compound & space group & system & method & volume per atom [Å³/atom] & experiment \\
\hline
ordered MgS₀.₅Te₀.₅ & R3m & - & PET-MAD-S 1.6 (machine-learned potential) & 27.8 & - \\
Ti₂NbNi & Cmmm & - & HSE06 & 15.4 & - \\
CaAg2Ga3 & P6/mmm & - & BEEF-vdW & 20.6 & - \\
TiVC & Pmn2₁ & - & PBEsol & 11.8 & - \\
Na2AgAuSe2 & P-6m2 & - & LDA & 21.3 & - \\
ordered Ba₀.₅Ca₁.₅Zn & P4mm & - & PET-OMat-S (machine-learned potential) & 33.5 & - \\
ZnCN2 & R-3m & - & mBEEF & 10.9 & ZnCN2 (I-42d): volume = 13.16 Å³/atom (293 K, diffraction) \\
V₆Al₂C & Immm & - & r2SCAN & 12.9 & - \\
Cs2MgTiTe4 & I-42m & - & PBEsol & 36.8 & - \\
niobium gallium carbide MAX phase & P6₃/mmc & - & rVV10 & 14.8 & - \\
Sr₂CaPbTe₄ & P2/m & +1% uniaxial strain along [001] & MACE-MPA-0 (machine-learned potential) & 36.3 & - \\
MgSe (magnesium selenide) & P4₂/mnm & - & optB88-vdW & 28.1 & - \\
Y₃PSe₂ & C2/m & - & N12 & 22.4 & - \\
YVO₄ (yttrium vanadate) & Cmcm & - & r2SCAN & 14.9 & YVO4 (I41/amd): volume = 13.28 Å³/atom (diffraction) \\
KNa₂VO₄ & I4̄2m & at 7.5 GPa & LDA+U & 12.5 & - \\
ordered CrIn₀.₅Ga₀.₅O₄ & Imm2 & - & r2SCAN+rVV10 & 10.3 & - \\
PbGeTe₃ & P3̄1m & - & vdW-DF3-opt2 & 32.3 & - \\
ordered LaZnAl₀.₅Ga₀.₅ & Cm & - & LDA & 21.4 & - \\
HfPt₂Ni & P4/mmm & - & LDA & 14.4 & - \\
Ta2Ti2CN & P-3m1 & - & vdW-DF3-opt1 & 12.9 & - \\
ordered Sn₀.₆Si₀.₃Ge₀.₁ & R3m & at 4.5 GPa & r2SCAN+SOC & 27.1 & - \\
ScVB₄ & P6/mmm & - & LDA & 8.4 & - \\
SrPdSn₃ & Fmm2 & - & r2SCAN & 26.3 & SrPdSn3 (I4mm): volume = 25.77 Å³/atom (diffraction) \\
Ca₂RhCuGa & Imm2 & - & r2SCAN & 20.5 & - \\